First-principles data

[vdW-DF2] rock salt sodium iodide: bulk modulus = 16 GPa [experiment: bulk modulus 17.9 GPa (4.2 K)]
[vdW-DF3-opt2] Cu2La (P6/mmm): formation energy = -0.24 eV per atom
[HSE06 hybrid DFT] α-BiB3O6 (C2): isotropic shear modulus = 28.8 GPa, isotropic Young's modulus = 73.0 GPa, isotropic Poisson's ratio = 0.268, elastic constant C11 = 186 GPa, elastic constant C12 = 70.2 GPa, elastic constant C13 = 62.8 GPa
[G₀W₀@r²SCAN] zinc-blende ZnSe (F-43m), on the r2SCAN structure: theoretical band gap = 2.81 eV [experiment: band gap 2.6 eV (0 K)]
[DFT (PBE)] ilmenite NiTiO3 (R-3) (remark: of the electrons alone, at long wavelengths): refractive index = 2.88, birefringence = 0.137
[r2SCAN meta-GGA] rutile manganese difluoride: longitudinal speed of sound = 5.82 km/s, transverse speed of sound = 2.67 km/s, Debye temperature = 368 K [experiment: longitudinal speed of sound 5.777 km/s (rutile, 298 K, isotropic Hill average from single-crystal elastic constants, ultrasonic pulse), transverse speed of sound 2.804 km/s (rutile, 298 K, isotropic Hill average from single-crystal elastic constants, resonance), Debye temperature 367 K (rutile, from elastic constants)]
[PBEsol-1/2] KSb5S8 (Pc), on the r2SCAN+rVV10 structure: theoretical least direct gap = 2.32 eV [experiment: optical gap 1.82 eV (crystalline)]
[DD-r²SCANH with spin-orbit coupling] In2Li2GeSe6 (Cc), after r2SCAN+rVV10 structural relaxation: theoretical band gap = 2.52 eV [experiment: band gap 2.3 eV (powder)]
[HSE06 hybrid DFT] Ba3Dy2P4S16 (Pbcn), on the r2SCAN structure (remark: 4f levels left out): theoretical band gap = 3.40 eV
[r2SCAN meta-GGA] orthorhombic calcium silicon nitride: cohesive energy = 5.51 eV per atom
[BLYP] AlB2-type ZrB2 (P6/mmm): lattice constant a = 3.186 Å, lattice constant c = 3.611 Å [experiment: a = 3.167, c = 3.531 Å (AlB2-type hexagonal (C32), ceramic, X-ray diffraction)]
[optB86b-vdW] cubic Laves phase Ir2Gd: net magnetic moment = 2.34 μB per atom [experiment: saturation moment per atom 2.28 μB (cubic Laves)]